K2Ge2Br3I3 [Cm] by LAK -> calculated band gap 0.59 eV
NaLiTa2O6 [R3] by PBEsol -> calculated smallest direct gap 3.305 eV
wurtzite AlAs, biaxial ε∥ = -1%, (10-10) plane by PBEsol (remark: without LO-TO splitting) -> highest Γ-point phonon frequency 365 1/cm; vs experiment: unstrained AlAs (zinc blende, F-43m): highest zone-centre phonon 363 cm⁻¹ (Raman)
SiGe7 [Pmm2], +1% biaxial strain in the (001) plane by Tersoff (force field) -> elastic strain energy 2.430 meV/atom, mean biaxial stress (tension positive) 1.722 GPa
Mn6Ga2CN [P4/mmm], -0.75% [001] uniaxial strain by PBE -> average Poisson strain 0.145 %
SnAg2Cu [Fm-3m], at 12 GPa by r²SCAN -> calculated band gap 0.00 eV
Tl3TaSe4 [I-43m] by PBEsol -> lowest ω_opt(Γ) (< 0 if imaginary) 27.11 1/cm, mean high-frequency relative permittivity 8.431, polarization-averaged long-wavelength refractive index 2.904, birefringence n∥ − n⊥ relative to the optic axis 0.000
GeHf2N4 [R3m] by r²SCAN (remark: doubtful: it includes the strain energy of another functional's geometry) -> heat of formation -1.13 eV per atom
Si2GeSn [Pmm2], biaxial ε∥ = -1.6%, (001) plane by GFN1-xTB (tight binding) -> average volume per atom 24.3 Å³/atom
CoAl2 [P-3m1], at 2 GPa by PBE -> net spin moment 0.14 μ_B/atom
TiNbO4 [P2_1/c] by WC (remark: doubtful: it includes the strain energy of another functional's geometry) -> heat of formation -2.69 eV per atom
LaB2C2 [P4/mbm] by PET-OMAD-S (machine-learned potential) -> average volume per atom 11.4 Å³/atom; vs experiment: volume 11.55 Å³/atom (diffraction)
AlAgCu2 [P-3m1] by PBEsol (remark: without LO-TO splitting) -> highest Γ-point phonon frequency 321 1/cm
InB2AlN4 [P-4m2] by MACE-MPA-0 (machine-learned potential) -> average volume per atom 9.1 Å³/atom
B2PN, sheet, -1.5% in-plane biaxial strain by r²SCAN -> IP 4.80 eV
TiV2RuO6 [R3] by PBEsol -> heat of formation -2.20 eV per atom
alpha-GeTe [R3m], biaxial ε∥ = +2.25%, (0001) plane by PBE -> lowest ω_opt(Γ) (< 0 if imaginary) 64.80 1/cm
Co2Ag2AlAs [P3m1], +1.5% [0001] uniaxial strain by PBE -> lattice constant a 4.031 angstrom, c-axis lattice parameter 6.615 angstrom, volumetric mass density 7.767 g/cm³, mean nearest-neighbor separation 2.440 angstrom, smallest first-neighbour distance of aluminum 2.332 angstrom, maximum first-shell bond length around aluminum 2.332 angstrom
SnCSi [Pm] by PBE -> heat of formation 0.61 eV per atom
MoRh9 [P-6m2] by PBEsol -> heat of formation -0.01 eV per atom
TaVO5 [P2_1/m], uniaxially strained by -3% along [100], zero transverse strain by HSEsol -> calculated smallest direct gap 3.161 eV
Ni4GeSi3 [Amm2], biaxial ε∥ = -0.75%, (001) plane by PBEsol -> density of states within about 0.2 eV of the Fermi energy 0.292 states/eV per atom, elastic strain energy 1.303 meV/atom, mean biaxial stress (tension positive) -2.395 GPa
NaGaTe2 [I4/mcm] by PET-OMat-S (machine-learned potential) -> heat of formation -0.59 eV per atom
inverse trirutile Cr2WO6, in the ferromagnetic phase by PBEsol -> average volume per atom 10.2 Å³/atom; vs experiment: Cr2WO6 (P42/mnm): volume 10.35 Å³/atom (diffraction)
VFeSb [F-43m] by PBE -> heat of formation -0.21 eV per atom
tetragonal SrRuO3 [I4/mcm], +1% [110] uniaxial strain by PBE -> average volume per atom 12.5 Å³/atom; vs experiment: unstrained SrRuO3 (Pnma): volume 12.08 Å³/atom (diffraction)
AlBN2 [P3m1], +4.5% biaxial strain in the (0001) plane by GW (G0W0@LDA) -> calculated band gap 5.80 eV
NbMoN2 [P3m1], on the lattice of HfMoN2 by AM05 -> density of states within about 0.4 eV of the Fermi energy 0.414 states/eV per atom
YAlO3 [R-3c], +3% biaxial strain in the (0001) plane by PBE (remark: doubtful) -> birefringence n∥ − n⊥ relative to the optic axis -0.064; vs experiment: unstrained YAlO3 (Pnma): size of the birefringence 0.017 (single crystal, at 589 nm)
TaWAl10 [P312], +1.2% [11-20] uniaxial strain by PBE (remark: doubtful) -> density of states within about 0.4 eV of the Fermi energy 0.299 states/eV per atom
SrFeNO2 [P4/mmm] by PBEsol -> lattice constant a 3.934 angstrom, c-axis lattice parameter 3.546 angstrom, volumetric mass density 5.732 g/cm³, mean nearest-neighbor separation 2.026 angstrom, smallest first-neighbour distance of oxygen 1.967 angstrom, maximum first-shell bond length around oxygen 1.967 angstrom
BaSnO2 [R3m] by SevenNet-0 (machine-learned potential) -> average volume per atom 21.9 Å³/atom